GaZn2SrSi (I4mm); PBEsol; lowest optical phonon at the zone centre (negative if imaginary): 80.66 cm⁻¹; resistivity from phonons at 300 K (in the basal plane): 12.23 μΩ cm; resistivity from phonons at 300 K (along c): 24.96 μΩ cm; electron-phonon coupling constant λ: 0.306; electrons' mean free path at 300 K: 13.67 nm
AgAlSiS4 (I-4); N12 (remark: without LO-TO splitting); highest zone-center phonon frequency: 532 cm-1
IrFe5 (Cmmm); rev-vdW-DF2 (remark: doubtful: it includes the strain energy of another functional's geometry); formation energy: 0.00 eV/atom
Mg3BeTe4 (Cm), -1% uniaxial strain along [010]; r²SCAN (remark: without LO-TO splitting); highest zone-center phonon frequency: 426 cm-1
Ga5MgO8 (F-43m); r2SCAN-L; density of states within about 0.4 eV of the Fermi level: 0.086 states/eV per atom
HgPb4SSe4 (R3m); r²SCAN (remark: doubtful); hole mass (harmonic mean over directions): 0.273 m_e
Cd2MgCaO4 (Cmmm); PBEsol; shear modulus (Hill average): 66.62 GPa; Young's modulus (Hill average): 172.2 GPa; highest zone-centre vibration of the computed cell: 500.6 cm⁻¹; energy of mixing from CaMg3O4 and CaCd3O4 in the Cmmm structure: 23.75 meV/atom; Poisson's ratio (Hill average): 0.293; longitudinal speed of sound in a polycrystal: 6.177 km/s
Li2Rb2SSe (P4mm); BLYP; volume: 26.9 Å³/atom
GaMn2Si (Cmmm); r²SCAN (remark: doubtful); volume: 12.5 Å³/atom
TaBaNO2 (P4mm); PBEsol (remark: doubtful); static dielectric constant: 47.4; vs expt.: TaBaNO2 (alloy, Pm-3m): static permittivity = 220 (film, low-frequency dielectric measurement)
GaAlNP (P1); r2SCAN+D3(BJ); mean distance from Ga to its nearest neighbour: 2.021 Å
Al6CuPt2 (P-3m1); r2SCAN+SOC; volume: 16.7 Å³/atom
barium zincate (BaZnO2) (P3121), -1% uniaxial strain along [1-100]; HSE06; calculated smallest direct gap: 3.974 eV; energy relative to the unstrained cell: 0.492 meV/atom; uniaxial stress, positive in tension: -0.923 GPa
SnPbSe2 (P4/mmm), -1.6% biaxial strain in the (001) plane; r²SCAN; volume: 27.6 Å³/atom
BAl3SbAs3 (P3m1); PBEsol; calculated band gap: 0.00 eV
Ga2CuAuTe4 (I-42m); WC (remark: without LO-TO splitting); highest zone-center phonon frequency: 217 cm-1
Mg2Cd4ZnS7 (R3m); r²SCAN; formation energy: -1.07 eV/atom
lead telluride (PbTe) (P63/mmc), +1.2% biaxial strain in the (11-20) plane; revTPSS; volume: 35.0 Å³/atom; vs expt.: unstrained PbTe (Fm-3m): volume = 33.90 Å³/atom (diffraction)
Ti3NbC2N2 (I4/mmm), on the lattice of HfTi3C2N2; r2SCAN+D3(BJ); density of states within about 0.2 eV of the Fermi level: 0.348 states/eV per atom
copper(III) fluoride (CuF3) (R-3c), +2.4% biaxial strain in the (10-10) plane; r²SCAN; lowest optical phonon at the zone centre (negative if imaginary): 81.62 cm⁻¹
GeBi2Te4 (R-3m), +0.75% uniaxial strain along [1-100]; r2SCAN+rVV10; lattice constant a: 4.355 Å; lattice constant c: 41.85 Å; density: 7.285 g/cm³; mean distance to the nearest neighbour: 3.028 Å; shortest distance from Te to its first shell of neighbours: 2.999 Å; longest distance from Te to its first shell of neighbours: 3.263 Å; vs expt.: unstrained GeBi2Te4 (hexagonal, R-3m): a = 4.324, c = 41.38 Å; unstrained GeBi2Te4 (trigonal, R-3m): density = 7.512 g/cm³ (calculated from X-ray cell)
YGeTe3 (P-31m); rVV10+SOC (remark: doubtful: the gap is so narrow that the bands may be inverted); mean electron effective mass: 0.37 m_e
Y2SiGe (Amm2); PET-OMat-S (machine-learned potential); volume: 22.3 Å³/atom
Si2SeS3 (P21); rVV10; hole mass (harmonic mean over directions): 2.012 m_e; shear modulus (Hill average): 9.02 GPa; Young's modulus (Hill average): 23.40 GPa; highest zone-centre vibration of the computed cell: 560.1 cm⁻¹; energy of mixing from SiS2 and SiSe2 in the P21/c structure: 6.308 meV/atom; Poisson's ratio (Hill average): 0.297
magnesium silicon arsenide (MgSiAs2) (Cm); r²SCAN; formation energy: -0.37 eV/atom
KAgH3 (I4/mmm); PBEsol; volume: 12.6 Å³/atom
AgBaAs (P-6m2); LDA; volume: 26.1 Å³/atom; vs expt.: AgBaAs (P63/mmc): volume = 27.32 Å³/atom (diffraction)
HgSbOSe (C2); PBEsol; transverse speed of sound in a polycrystal: 1.170 km/s; elastic Debye temperature: 141.5 K
FeRh4 (I4/m); MACE-MPA-0 (machine-learned potential) (remark: not the ground state; without LO-TO splitting); highest zone-center phonon frequency: 199 cm-1
GaHgBr4 (P-1), at 3 GPa; HSE06+D3(BJ); volume: 26.5 Å³/atom
Al4CuCoTi4 (Amm2); r²SCAN; volume: 14.7 Å³/atom
Ru2MoNb3 (Cmmm); PBEsol (remark: without LO-TO splitting); highest zone-center phonon frequency: 254 cm-1